Computed values

formula, symmetry, case, method, remark, result, observed
Sr6Zn5Al, Cmmm, -, DFT-PBEsol, -, density of states within about 0.4 eV of the Fermi level 0.670 states/eV per atom; shear modulus (Hill average) 19.49 GPa; Young's modulus (Hill average) 47.78 GPa; Poisson's ratio (Hill average) 0.226; longitudinal speed of sound in a polycrystal 3.577 km/s; transverse speed of sound in a polycrystal 2.129 km/s, -
rhombohedral PtMg₂Sr, "R3m, rhombohedral", -, hybrid DFT (HSE06), -, density of states within about 0.4 eV of the Fermi level 0.461 states/eV per atom, -
CaYS2, P63/mmc, "Zr substituting for Ca, 1 in 8", DFT (r2SCAN), "doubtful: the average over energy may be far from the value at the Fermi level itself, and can even change the other way", density of states within about 0.4 eV of the Fermi level 0.351 states/eV per atom, -
orthorhombic CuNi₁₄Pt, "Amm2, orthorhombic", -, DFT-PBEsol, -, density of states within about 0.4 eV of the Fermi level 1.525 states/eV per atom; spin polarisation near the Fermi level -61.27 %; largest spin moment on one atom 0.690 μB, -
Sr3Rh7Cu2, C2/m, "neutral Cu vacancy, 36-atom cell", hybrid DFT (HSE06), -, density of states within about 0.4 eV of the Fermi level 0.638 states/eV per atom, -
A15 PtNb₃, -, "Y substitutional on Pt (Y(Pt)), 1 out of 8", DFT-PBEsol, -, density of states within about 0.4 eV of the Fermi level 1.055 states/eV per atom, -
La2Cr2C3, C2/m, "neutral La vacancy, 28-atom cell", r2SCAN+SOC, -, density of states within about 0.4 eV of the Fermi level 0.569 states/eV per atom, -
B2 CuPd, -, "Mg substitutional on Pd (Mg(Pd)), 6.25% Mg-doped", hybrid DFT (HSE06), -, density of states within about 0.4 eV of the Fermi level 0.217 states/eV per atom, -
trigonal Ag₂AuMg₃, "P3̄m1, trigonal", -, HISS, -, density of states within about 0.4 eV of the Fermi level 0.225 states/eV per atom, -
tetragonal Cu₂NiPt, "I4/mmm, tetragonal", "neutral Ni on the Cu site (Ni(Cu)), 32 atoms/cell", DFT-PBEsol, "doubtful: the cells may be in different spin or electronic states, so their differences needn't come from the stated change", density of states within about 0.4 eV of the Fermi level 1.324 states/eV per atom, -
triclinic ordered PtS₀.₈Se₀.₆Te₀.₆, "P1, triclinic", "As substitutional on S (As(S)) (site 4 of 4), 1 out of 8", v2-sregTM, -, density of states within about 0.4 eV of the Fermi level 0.233 states/eV per atom, -
orthorhombic Cu₂Pd₅Sb, "Fmmm, orthorhombic", "Bi substitutional on Sb (Bi(Sb)), 1 out of 4", hybrid DFT (HSE06), -, density of states within about 0.4 eV of the Fermi level 0.304 states/eV per atom, -
Ru3PtCu2Al2, Fmmm, -, WC, -, density of states within about 0.4 eV of the Fermi level 0.864 states/eV per atom, -
tetragonal Ga₄Y₃La, "P4/mmm, tetragonal", "Pb substitutional on Ga (Pb(Ga)), 1 out of 16", hybrid DFT (HSE06), -, density of states within about 0.4 eV of the Fermi level 0.385 states/eV per atom, -
trigonal Nb₂Ta₄C₃, "P3m1, trigonal", "neutral B interstitial (Bᵢ), 36 atoms/cell", DFT (LDA), -, density of states within about 0.4 eV of the Fermi level 0.360 states/eV per atom, -
tetragonal Al₂Mn₂YC, "P4/mmm, tetragonal", "N substitutional on C (N(C)), 1 out of 4", hybrid DFT (HSE06), -, density of states within about 0.4 eV of the Fermi level 0.284 states/eV per atom; spin polarisation near the Fermi level -2.76 %; net spin moment of the cell 23.54 μB; largest spin moment on one atom 3.329 μB, -
cubic CuPt₇, "Fm3̄m, cubic", "Re substitutional on Cu (Re(Cu)), 1 out of 4", r2SCAN+SOC, doubtful, density of states within about 0.4 eV of the Fermi level 1.086 states/eV per atom, -
hexagonal NbS, "P6̄m2, hexagonal", "Fe substitutional on Nb (Fe(Nb)), 5.56% Fe-doped", DFT-PBEsol, -, density of states within about 0.4 eV of the Fermi level 0.541 states/eV per atom, -
tetragonal Bi₂Ca₄Sb, "I4̄2d, tetragonal", "neutral Bi vacancy defect (Vac(Bi)), 28 atoms/cell", MS-PBEl, -, density of states within about 0.4 eV of the Fermi level 0.362 states/eV per atom, -
Sc2Zr2BiAs, I4mm, "neutral Zr-on-Bi antisite, 30-atom cell", hybrid DFT (HSE06), -, density of states within about 0.4 eV of the Fermi level 0.692 states/eV per atom, -
hexagonal Al₃CuTi₂, "P6₃/mmc, hexagonal", -, DFT (r2SCAN), -, density of states within about 0.4 eV of the Fermi level 0.522 states/eV per atom; spin polarisation near the Fermi level -32.24 %; largest spin moment on one atom 0.751 μB, -
GaAlNAs, Pmn21, "Zn substituting for Al, 1 in 8", mBEEF, -, density of states within about 0.4 eV of the Fermi level 0.056 states/eV per atom, -
tetragonal La₂AsSe, "I4₁/amd, tetragonal", "neutral La vacancy defect (Vac(La)), 32 atoms/cell", DFT (r2SCAN), -, density of states within about 0.4 eV of the Fermi level 0.317 states/eV per atom, -
TaCo2Al, Fm-3m, -, r2SCAN+rVV10, -, density of states within about 0.4 eV of the Fermi level 0.219 states/eV per atom; spin polarisation near the Fermi level 96.91 %; largest spin moment on one atom 1.169 μB, ordered moment = 0.75 μB (for Co)
tetragonal Mo₅W₂Ta, "I4/mmm, tetragonal", -, HISS, -, density of states within about 0.4 eV of the Fermi level 0.347 states/eV per atom, -
orthorhombic Ti₅GeSi₂, "Ama2, orthorhombic", "Mn substitutional on Ti (Mn(Ti)) (site 4 of 5), 1 out of 20", hybrid DFT (HSE06), -, density of states within about 0.4 eV of the Fermi level 0.390 states/eV per atom; spin polarisation near the Fermi level 0.25 %; net spin moment of the cell 3.143 μB; largest spin moment on one atom 3.913 μB, -
WP2, Cmc21, "Ag substituting for W, 25% Ag", hybrid DFT (HSE06), "doubtful: the average over energy may be far from the value at the Fermi level itself, and can even change the other way", density of states within about 0.4 eV of the Fermi level 0.193 states/eV per atom, -
monoclinic Ni₂Hf₃Si₄, "C2/m, monoclinic", -, DFT (r2SCAN), -, density of states within about 0.4 eV of the Fermi level 0.342 states/eV per atom, -
tetragonal Ir₃TaSi₂, "P4/mmm, tetragonal", -, HISS, -, density of states within about 0.4 eV of the Fermi level 0.310 states/eV per atom, -
tetragonal Al₃Zr₁₂Sc, "P4/mmm, tetragonal", -, mBEEF, -, density of states within about 0.4 eV of the Fermi level 1.013 states/eV per atom, -
tetragonal TiHf₅C₆, "P4/mmm, tetragonal", "neutral C vacancy defect (Vac(C)) (site 3 of 4), 48 atoms/cell", DFT (r2SCAN), -, density of states within about 0.4 eV of the Fermi level 0.169 states/eV per atom, -
tetragonal Pd₉Fe₂Mg, "P4/mmm, tetragonal", "Ru substitutional on Fe (Ru(Fe)), 1 out of 8", DFT (r2SCAN), -, density of states within about 0.4 eV of the Fermi level 0.686 states/eV per atom; spin polarisation near the Fermi level -29.40 %; largest spin moment on one atom 3.472 μB, -